{"compound": "Mn3FeGe4", "space_group": "R3, No. 146", "method": "LAK", "magnetic moment [μB/atom]": 1.2}
{"compound": "Sc2MgO4", "space_group": "R3m, No. 160", "system": "at 5 GPa", "method": "PBEsol", "static relative permittivity": 18}
{"compound": "Mo3WSe8", "space_group": "Imm2, No. 44", "system": "+3.6% biaxial strain in the (010) plane, other dimensions held", "method": "PET-OMat-S+D3(BJ) (machine-learned potential)", "strain energy Es [meV atom⁻¹]": 33.20, "average in-plane normal stress (+ tensile, − compressive) [GPa]": 6.977}
{"compound": "Ge3Si3N8", "space_group": "R3, No. 146", "system": "+0.75% uniaxial strain along [0001]", "method": "PBE0@PBE", "calculated Eg^dir [eV]": 5.106}
{"compound": "3C-SiC", "space_group": "F-43m", "method": "PET-OMAD-S (machine-learned potential)", "E − E(R3m) [meV atom⁻¹]": -1.25}
{"compound": "Tl4GaAlSb6", "space_group": "Pm, No. 6", "method": "PET-OMat-S (machine-learned potential)", "compression modulus [GPa]": 35}
{"compound": "CsCl-type ZrRh", "method": "LDA", "density of electronic states g(E) within roughly 0.2 eV on either side of the Fermi level [states/eV per atom]": 0.963, "mean Fermi speed [10⁵ m/s]": 5.434}
{"compound": "copper antimony ditelluride", "space_group": "Pnma, No. 62", "method": "PET-OMAD-S+D3(BJ) (machine-learned potential)", "compression modulus [GPa]": 46}
{"compound": "NbRuB", "space_group": "P-62m, No. 189", "method": "PET-OMat-S (machine-learned potential)", "compression modulus [GPa]": 261}
{"compound": "MgZnW2O8", "space_group": "P2, No. 3", "system": "-2.4% uniaxial strain along [001]", "method": "HSE06@PBE", "calculated band gap [eV]": 4.9}
{"compound": "MnFe2", "space_group": "C2/m, No. 12", "system": "-2.4% biaxial strain in the (010) plane", "method": "MACE-MPA-0 (machine-learned potential)", "strain energy Es [meV atom⁻¹]": 12.20, "average in-plane normal stress (+ tensile, − compressive) [GPa]": -8.670}
{"compound": "iridium", "method": "PBEsol", "V/N [Å³/atom]": 14, "measured": "volume 14.15 Å³/atom (diffraction)"}
{"compound": "AgFeOS", "space_group": "R3m", "method": "MACE-MPA-0 (machine-learned potential)", "remark": "doubtful: it relaxed to a cell whose proportions differ from the given one's by over 8%", "V/N [Å³/atom]": 15}
{"compound": "ZrSSe", "system": "free-standing 2D crystal", "method": "PBEsol", "remark": "doubtful", "E_vac − E_CBM [eV]": 5.2}
{"compound": "thallium hexachlorostannate", "space_group": "Fm-3m, No. 225", "system": "-3.6% biaxial strain in the (001) plane, other dimensions held", "method": "r2SCAN", "strain energy Es [meV atom⁻¹]": 10.90, "average in-plane normal stress (+ tensile, − compressive) [GPa]": -1.964}
{"compound": "CoNi7Ge4Si4", "space_group": "Pm, No. 6", "method": "SevenNet-0 (machine-learned potential)", "V/N [Å³/atom]": 13}